- Au4In2SnSb (I4/mmm): HSE06 hybrid DFT (remark: doubtful: it includes the strain energy of another functional's geometry) formation enthalpy -0.1 eV/atom
- KS (P$\bar{6}$2m): PBEsol+D3 (remark: doubtful: it includes the strain energy of another functional's geometry) formation enthalpy -1.1 eV/atom; vs expt.: formation enthalpy -432 kJ/mol for K2S2 (powder, 298.15 K, National Bureau of Standards selected value from evaluated thermochemical measurements)
- Sr$_{2}$RhGa (R3m): DFT (PBEsol) formation enthalpy -0.5 eV/atom
- CrTe$_{2}$I (C2/m): rVV10 formation enthalpy -0.3 eV/atom
- Sr$_{2}$Cu$_{3}$S$_{3}$O$_{2}$ (Imm2): MACE-MPA-0 (machine-learned potential) formation enthalpy -1.0 eV/atom
- Y4BiP3S4 (I-42m): HSE06 hybrid DFT formation enthalpy -1.6 eV/atom
- Cu$_{4}$In$_{5}$Sn$_{3}$ (I$\bar{4}$2m): DFT (PBEsol) formation enthalpy 0.0 eV/atom
- Co$_{8}$LiZn$_{3}$Ge$_{4}$ (I4/mmm): PET-OMat-S (machine-learned potential) formation enthalpy -0.1 eV/atom
- Pb$_{3}$Sn$_{2}$SSe$_{4}$ (I4/mmm): r²SCAN+rVV10 formation enthalpy -0.6 eV/atom
- Sr$_{3}$In$_{4}$Ge$_{2}$ (C2/m): WC (remark: doubtful: it includes the strain energy of another functional's geometry) formation enthalpy -0.5 eV/atom
- Mg$_{2}$Sn$_{5}$ (P4/mbm): PET-MAD-S 1.6 (machine-learned potential) formation enthalpy 0.0 eV/atom
- Fr2Na3I5 (C2/m): HSE06 hybrid DFT (remark: doubtful: it includes the strain energy of another functional's geometry) formation enthalpy -1.5 eV/atom
- SnZrO$_{3}$ (R$\bar{3}$), 2D sheet, 1L: HSE06 hybrid DFT (remark: doubtful: it includes the strain energy of another functional's geometry) formation enthalpy -2.6 eV/atom
- NiAl (P3m1): DFT (PBEsol) formation enthalpy -0.3 eV/atom; vs expt.: NiAl (B2, Pm-3m): formation enthalpy -120 kJ/mol, or -0.61 eV/atom
- ordered Pd$_{3}$Al$_{0.5}$In$_{0.5}$ (Fm$\bar{3}$m): SevenNet-0 (machine-learned potential) formation enthalpy -0.5 eV/atom
- Tl$_{2}$CdGeSe$_{4}$ (I$\bar{4}$2m): DFT-LDA formation enthalpy -0.4 eV/atom
- Sr4P2ClBr (P2/m): PET-OMAD-S (machine-learned potential) formation enthalpy -1.7 eV/atom
- MgAg$_{2}$SiS$_{4}$ (I$\bar{4}$2m): DFT (PBEsol) formation enthalpy -0.7 eV/atom
- Zr6CoIn2 (P-62m): PET-OMat-S (machine-learned potential) formation enthalpy -0.3 eV/atom
- Hf2Zr4PtAu3Ni2Al6 (Cm): r²SCAN+rVV10 formation enthalpy -0.8 eV/atom
- Zr$_{8}$OsRu (P$\bar{1}$): BEEF-vdW formation enthalpy -0.3 eV/atom
- CoCu$_{2}$Al$_{4}$ (R$\bar{3}$m): SevenNet-0 (machine-learned potential) formation enthalpy -0.2 eV/atom
- NiAuSn$_{6}$ (C2/m): optPBE-vdW (remark: doubtful: it includes the strain energy of another functional's geometry) formation enthalpy 0.0 eV/atom
- Ba$_{2}$In$_{2}$AsP (Pmn2$_{1}$): rMS-RPBEl (remark: doubtful: it includes the strain energy of another functional's geometry) formation enthalpy -0.8 eV/atom
- tolovkite (IrSbS) (P2$_{1}$3): DFT (PBEsol) formation enthalpy -0.5 eV/atom
- La2Sc4As2S (Cm): DFT (PBEsol) formation enthalpy -1.1 eV/atom
- Pd$_{5}$SnSe$_{2}$ (I4/mmm): r2SCAN meta-GGA (remark: doubtful: it includes the strain energy of another functional's geometry) formation enthalpy -0.4 eV/atom
- La3BiO3 (C2/m): DFT (PBEsol) formation enthalpy -2.8 eV/atom
- Sc2Hf3Zr3N8 (Fmmm): DFT (PBEsol) formation enthalpy -2.0 eV/atom
- MgSc2Hf (P4/mmm): r²SCAN+SOC (remark: doubtful: it includes the strain energy of another functional's geometry) formation enthalpy 0.0 eV/atom
- SrMgAgSn$_{2}$ (I$\bar{4}$m2): r2SCAN meta-GGA formation enthalpy -0.5 eV/atom
- Ni$_{6}$Zn$_{8}$Ga (R$\bar{3}$): DFT (PBEsol) formation enthalpy -0.2 eV/atom